First-principles data

Q: What does HSE06@PBE give for Ga6PN5 (space group P31m) (+1.5% biaxial strain in the (0001) plane)?
A: The computed smallest direct gap is 2.333 eV.

Task: estimate the DFT (r2SCAN) result for β-TaNO.
Answer: volume 10.7 Å³ per atom
As measured, it has a volume of 10.66 Å³/atom (diffraction).

Q: What does DFT (PBE) give for Y2InN3 (space group P-3m1)?
A: The density is 6.534 g/cm³, the mean distance to the nearest neighbour is 2.416 Å, the lattice constant a is 3.440 Å, the lattice constant c is 16.60 Å and the mean distance from the Y site to its 6 nearest neighbours is 2.432 Å.

Task: estimate the revTPSS result for Sr2BiNbO6 (space group I4/m, no. 87).
Answer: hole mass (harmonic mean over directions) 0.406 m_e

Task: estimate the PET-OMat-S (machine-learned potential) result for MgCd5S6 (space group P31m).
Answer: volume 25.6 Å³ per atom

Task: estimate the hybrid DFT (HSE06) result for a nanosheet of MoSTe (with the lattice vectors of HfSTe).
Answer: computed band gap 0.00 eV

Task: estimate the DFT (PBEsol) result for TiTa (space group P3m1, no. 156) (6 GPa).
Answer: density of states within about 0.2 eV of the Fermi level 1.393 states/eV per atom

Task: estimate the DFT (PBEsol) result for ε-FeSi-type nickel monosilicide (-1% isotropic strain within the (001) plane).
Answer: density of states within about 0.2 eV of the Fermi level 0.347 states/eV per atom

Task: estimate the LAK result for MnFe2Ni9 (space group Cmmm, no. 65) ((100) biaxial strain, ε∥ = +3%, ε⊥ = 0).
Answer: density of states within about 0.4 eV of the Fermi level 0.418 states/eV per atom, spin polarisation near the Fermi level -38.86 % and largest spin moment on one atom 3.719 μB

Task: estimate the DFT (PBE) result for ordered Cd0.5Zn0.5WO4 (space group P2, no. 3) (uniaxially strained by +1.2% along [100]).
Answer: mean electron mass 1.63 electron masses

Q: What does DFT (PBEsol) give for ordered Hf0.25Ti0.75Si2 (space group Amm2, no. 38) (-1% isotropic strain within the (100) plane)?
A: The density of states within about 0.4 eV of the Fermi level is 0.271 states/eV per atom, the energy relative to the unstrained cell is 2.872 meV/atom and the mean in-plane stress, positive in tension is -2.750 GPa.

Q: What does MACE-MPA-0 (machine-learned potential) give for ordered MgS0.25Se0.25Te0.5 (space group P3m1, no. 156) (remark: without LO-TO splitting)?
A: The top optical phonon is 340 cm⁻¹.